GGA-PBEsol gives Y8C3N in R-3m a DOS near E_F (about ±0.4 eV) of 0.811 states/eV per atom, a VRH shear modulus G of 30.80 GPa, an E_VRH of 80.36 GPa, a c11 of 153.7 GPa, a c12 of 53.02 GPa and a c13 of 25.13 GPa.
DFT-LDA gives a (001)-oriented surface of Rh2Ta in Cmcm (t_film = 9.7 Å) an electron work function of 4.66 eV.
HSE predicts that Ga5InAs3Sb3 in Pm has a theoretical E_LUMO − E_HOMO of 0.044 eV.
GGA-PBEsol predicts that a (010)-oriented surface of AuBaSbTe3 in P21/m (t_film = 11.1 Å) has an ionisation energy of 4.38 eV.
SevenNet-0 (machine-learned potential) predicts that ordered Hf0.5Ti0.5Ag5 in I4/mmm has a VRH shear modulus G of 16.52 GPa, an E_VRH of 46.79 GPa, a maximum phonon frequency at Γ (simulation cell) of 190.1 cm⁻¹, a mixing enthalpy with respect to P4/mmm HfAg5 and P4/mmm TiAg5 of -4.957 meV/atom, a ν_VRH of 0.416 and an isotropic aggregate V_P of 3.408 km s⁻¹.
HSEsol gives a (010)-oriented surface of AlNbHf2 in Cmcm (t_film = 14.8 Å) (remark: doubtful: it includes the strain energy of another functional's geometry) a surface formation energy of 2.38 J m-2.
SevenNet-0 (machine-learned potential) gives a neutral vacancy on the Ga sublattice (next to 4 P) in Al2Ga2NP3 in P1 (supercell size: 32 atoms, reference: pure elements) a formation enthalpy of 1.90 eV.
HSE gives a (10-11) film of SiO2 (about 14 Å thick, with S for the outermost O) a theoretical VBM–CBM gap of 2.38 eV.
vdW-DF predicts that a (100)-oriented surface of Ag4Lu in I4/m (t_film = 9.9 Å) (remark: doubtful: it includes the strain energy of another functional's geometry) has a surface formation energy of 1.23 J m-2.
r²SCAN predicts that ordered AlP0.5Sb0.5 in Pmn21 has an average volume per atom of 24.6 Å³/atom.
vdW-DF3-opt1 predicts that a (110)-oriented surface of ordered InSe0.5S0.5 in Pmn21 (t_film = 3.8 Å) (remark: doubtful: it includes the strain energy of another functional's geometry) has a surface formation energy of 0.38 J m-2.
M08-SO predicts that a neutral vacancy on the P sublattice (site 1 of 2) in Ga3P2As in P63mc (36-site supercell) (remark: doubtful) has a theoretical widest DOS gap near the Fermi level E_F of 0.356 eV and a net spin magnetic moment per cell of 1 μ_B.
SevenNet-0 (machine-learned potential) gives a (11-20)-oriented surface of SnCu2P2 in P-3m1 (t_film = 5.7 Å) a surface formation energy of 0.59 J m-2.
HSE predicts that the (100) surface of FePtNi2 in I4/mmm (7.3 Å film) (remark: doubtful: it includes the strain energy of another functional's geometry) has a surface formation energy of 1.99 J m-2.
DFT-LDA predicts that a two-dimensional (2D) nanosheet of ZrS2 in R-3m (3-layer-thick film) has a theoretical minimum direct band gap of 1.495 eV.
HSE gives Ti2CSn in C2/m a DOS near E_F (about ±0.4 eV) of 0.464 states/eV per atom, a VRH shear modulus G of 68.78 GPa, an E_VRH of 177.9 GPa, a ν_VRH of 0.293, an isotropic aggregate V_P of 6.099 km s⁻¹ and a polycrystalline transverse sound velocity of 3.297 km s⁻¹. Experiment gives Ti2CSn (P63/mmc) a shear modulus of 83.9 GPa, a Young's modulus of 207.4 GPa and a Poisson's ratio of 0.24.
GGA-PBEsol gives neutral antisite Pt on the Zn sublattice in Zn4Pt4Mg5 in P-1 (supercell size: 26 atoms, reference: pure elements) a formation enthalpy of -0.29 eV.
HISS gives Al3PtRhRu in Amm2 a DOS near E_F (about ±0.4 eV) of 0.155 states/eV per atom.
HSE predicts that a substitutional Fe impurity at the Al site (next to 1 C and 3 N) in Al8C3N4 in R-3m (1 out of 24) has a DOS near E_F (about ±0.4 eV) of 0.061 states/eV per atom, a spin polarisation in the vicinity of the Fermi level of 11.26 %, a net spin magnetic moment per cell of 4.839 μ_B and a highest spin magnetic moment among all atomic sites of 3.797 μ_B.
r²SCAN gives a neutral Pb interstitial in Pt5PbSi in P4/mmm (28-atom cell) a DOS near E_F (about ±0.4 eV) of 0.334 states/eV per atom.
r2SCAN+SOC gives a substitutional Ba impurity at the Sr site in Zn2IrSr in R3m (1 out of 8) (remark: doubtful) a DOS near E_F (about ±0.4 eV) of 0.461 states/eV per atom.
PBEsol+SOC predicts that a neutral vacancy on the P sublattice in Ag3PSe4 in P-43n (32-site supercell) (remark: doubtful: the moment doesn't fit the electron count, so bands are partly filled on this k-mesh) has a net spin magnetic moment per cell of 1.286 μ_B, a highest spin magnetic moment among all atomic sites of 0.138 μ_B and a maximum absolute site-resolved orbital moment m_orb of 0.002 μ_B.
vdW-DF-cx predicts that RhTiAs in P31m has a DOS near E_F (about ±0.4 eV) of 0.749 states/eV per atom.
SevenNet-l3i5 (machine-learned potential) gives a (001)-oriented surface of AuSr2 in Pnnm (t_film = 4.5 Å) a surface formation energy of 0.27 J m-2.
DFT-LDA predicts that HfZrNi3 in Cmc21 (remark: doubtful: it includes the strain energy of another functional's geometry) has a mixing enthalpy with respect to Cmce Zr2Ni3 and Cmce Hf2Ni3 of 1.131 meV/atom.
BEEF-vdW predicts that ordered W0.6875Mo0.3125 in Pm has a DOS near E_F (about ±0.4 eV) of 0.538 states/eV per atom.
r2SCAN+SOC gives GaZnSr in Imm2 a DOS near E_F (about ±0.4 eV) of 0.401 states/eV per atom.
HSE predicts that a (110)-oriented surface of Al4Cu3Mn in P4/mmm (t_film = 6.2 Å) has a theoretical VBM–CBM gap of 0.00 eV.
HSEsol predicts that a substitutional Pd impurity at the Pt site in AlCuPt in P-3m1 (1 out of 12) has a DOS near E_F (about ±0.4 eV) of 0.276 states/eV per atom.
r²SCAN gives W substituting for Ti in Ti2Pt9In in P4/mmm (1 in 4) an energy of substitution of 3.10 eV.
r²SCAN predicts that a substitutional Cd impurity at the Ga site (site 7 of 7) in Ga7P2As3Sb2 in P1 (1 out of 14) (remark: doubtful) has a net spin magnetic moment per cell of 0.333 μ_B and a highest spin magnetic moment among all atomic sites of 0.071 μ_B.
MS-PBEl predicts that InPd4Sc2Y in R-3m has a DOS near E_F (about ±0.2 eV) of 0.519 states/eV per atom.